cubic TlCl in Fm-3m by MACE-MPA-0 (machine-learned potential) => volume 35.0 Å³ per atom; vs observed: TlCl (Pm-3m): volume = 29.68 Å³/atom (diffraction)
orthorhombic W6Mo in Fmmm, ε_biax = -2% in the (010) plane by DFT-PBE => volume 15.8 Å³ per atom
rhombohedral BaCaF4 in R-3m by PET-MAD-S 1.6 (machine-learned potential) => volume 16.6 Å³ per atom
normal spinel MgGa2O4, ε_biax = +2% in the (001) plane by DFT-PBE => volume 11.0 Å³ per atom
monoclinic In8P3As5 in Pm, Pm ordered phase, 46% dissimilar pairs by SevenNet-0 (machine-learned potential) => volume 28.2 Å³ per atom
monoclinic TiTaRu2Si4 in P2/m by DFT-PBE => volume 14.5 Å³ per atom
rhombohedral InAlSeTe2 in R3m by DFT (LDA) => volume 26.2 Å³ per atom
tetragonal Ba2TiSnO6 in P4/mmm, ε_biax = -1% in the (110) plane by PET-OMat-S (machine-learned potential) => volume 13.7 Å³ per atom
VBN2 in P-6m2 by rVV10 (remark: not the ground state; doubtful) => volume 12.0 Å³ per atom
orthorhombic Sr2Tl2NP in Pmmm, at 2 GPa by PET-OMat-S (machine-learned potential) => volume 27.5 Å³ per atom
Na2Te in Fm-3m, +0.8% uniaxial strain along [111] by MACE-MPA-0+D3(BJ) (machine-learned potential) => volume 30.5 Å³ per atom; vs observed: unstrained Na2Te (Fm-3m): volume = 32.60 Å³/atom (diffraction)
tetragonal LiMnSb2 in P4/nmm by PET-OMat-S (machine-learned potential) => volume 21.3 Å³ per atom